Calculated properties

[PBEsol+SOC] Ge6SSe3Te2 in P3m1, neutral Te vacancy (site 2 of 2), 36-atom cell, from the pure elements (remark: doubtful: it includes the strain energy of another functional's geometry): defect formation energy = 2.32 eV
[mTASK] HgPb2S3(100) surface in No. 12, 12.0 Å film: ionization energy = 4.47 eV
[GGA-PBEsol] LaAg3Zn2 in P6/mmm, neutral La-on-Ag antisite, 36-atom cell: density of states within about 0.4 eV of the Fermi level = 0.532 states/eV per atom
[r²SCAN] PdMg5 in No. 157, neutral V_Mg (next to 10 Mg and 2 Pd), 72-atom cell: mean outward shift of the defect site's first shell of neighbours = -0.058 Å, largest shift of a host atom = 0.320 Å
[r²SCAN] AuY5Te4(001) surface in No. 87, 9.1 Å film: surface energy = 0.57 J/m2
[rev-vdW-DF2] CuRh3Ca2Sb4 in No. 115, neutral V_Sb (site 2 of 3), 30-atom cell: density of states within about 0.4 eV of the Fermi level = 0.596 states/eV per atom
[HSE] CoRu2(11-20) surface in No. 187, 6.6 Å film: calculated band gap = 0.00 eV
[r²SCAN] dithallium tritelluride in No. 15: lattice constant a = 13.45 Å, lattice constant b = 6.629 Å, lattice constant c = 8.122 Å, density = 7.565 g/cm³, mean distance to the nearest neighbour = 3.112 Å, β of the conventional cell = 106.3 °; vs measured: a = 13.275, b = 6.562, c = 7.918 Å (crystal structure determination, on the paper's own axes); Tl2Te3 (monoclinic, Cc): density = 7.988 g/cm³ (X-ray density, X-ray diffraction)
[BEEF-vdW] rhombohedral barium titanate, Lu_Ba, 1 in 9: calculated widest gap near the Fermi level = 2.230 eV, calculated gap between filled and empty levels = 0.000 eV; vs measured: undoped BaTiO3 (perovskite, P4mm): band gap = 3.3 eV (approximate)
[HSEsol] ZnCaBaAs2(110) surface in No. 36, 16.7 Å film (remark: doubtful: it includes the strain energy of another functional's geometry): surface energy = 0.95 J/m2
[HSE] Ca2GeS4 in No. 70: calculated band gap = 3.18 eV
[PET-OMAD-S (machine-learned potential)] Zr4ScN in No. 2, neutral V_Zr (14-fold site), 36-atom cell, from the pure elements: defect formation energy = 3.32 eV
[GGA-PBEsol] PtIrBa6 in No. 148: density of states within about 0.2 eV of the Fermi level = 0.938 states/eV per atom
[GGA-PBEsol] PdPtTe2Se2 in No. 14: energy of formation = -0.27 eV/atom
[HSE] CuRhScSi2 in No. 119, neutral Si_Cu, 25-atom cell, from the pure elements (remark: doubtful: it includes the strain energy of another functional's geometry): defect formation energy = 0.12 eV
[GGA-PBEsol] NiRuTi2Sb2(110) surface in No. 122, 4.2 Å film: ionization energy = 4.16 eV
[HSE06+D3(BJ)] Sb2STe2 in No. 166, Cd_Sb, 1 in 14: calculated widest gap near the Fermi level = 0.584 eV, calculated gap between filled and empty levels = 0.000 eV
[optB88-vdW] Sn4HfS9Se, neutral Se_S (site 3 of 9) in a sheet, 30-atom cell: ionization energy = 6.39 eV
[r²SCAN+D3(BJ)-ATM+SOC] Cu2Pt(10-10) surface in No. 164, 4.6 Å film: density of states within about 0.2 eV of the Fermi level = 0.535 states/eV per atom
[Hartree-Fock] Mn2Cr3AlS8 in R-3m, neutral Al-on-Mn antisite, 28-atom cell (remark: doubtful: the moment doesn't fit the electron count, so bands are partly filled on this k-mesh): net spin moment of the cell = 3.75 μB, largest spin moment on one atom = 4.690 μB
[HSE] Ba4GeBr4 in C2/m, (001) surface, 10.0 Å film: surface energy = 0.09 J/m2
[HSE] Nb4Ta5Zr(101) surface in No. 123, 9.7 Å film: calculated band gap = 0.00 eV
[GGA-PBEsol] copper germanium selenide(100) surface in No. 36, 5.8 Å film: electron affinity = 4.52 eV
[r²SCAN] Pd8As2P in No. 12: shortest distance between two atoms = 2.392 Å
[HISS+SOC] HfCdF6(001) surface in No. 225, 12.6 Å film: calculated band gap = 8.45 eV
[BLYP] NbRh, (001) film, about 11 Å thick: density of states within about 0.2 eV of the Fermi level = 0.835 states/eV per atom
[HSE] PbGeGa2F10 in No. 5: hole mass (harmonic mean over directions) = 4.827 m_e
[GGA-PBEsol] MoWCo3Pt4 in Cm: density of states within about 0.4 eV of the Fermi level = 0.898 states/eV per atom, spin polarisation near the Fermi level = -37.75 %, shear modulus (Hill average) = 134.6 GPa, Young's modulus (Hill average) = 348.6 GPa, highest zone-centre vibration of the computed cell = 244.0 cm⁻¹, largest spin moment on one atom = 1.237 μB
[PET-OMat-S (machine-learned potential)] Ba2Pb in Pnma, (001) surface, 10.6 Å film: surface energy = 0.41 J/m2
[GGA-PBEsol] Pt4Rh in No. 166 (remark: without LO-TO splitting): top optical phonon = 221 cm-1
[r²SCAN] Be13AsTe12 in No. 1, far pair: calculated widest gap near the Fermi level = 2.016 eV, calculated gap between filled and empty levels = 0.000 eV
[GGA-PBEsol] Fe3Al2Si3 in P-1, Cu substituting for Al (13-fold site), 1 in 8 (remark: doubtful: the moment doesn't fit the electron count, so bands are partly filled on this k-mesh): net spin moment of the cell = 0.724 μB, largest spin moment on one atom = 0.236 μB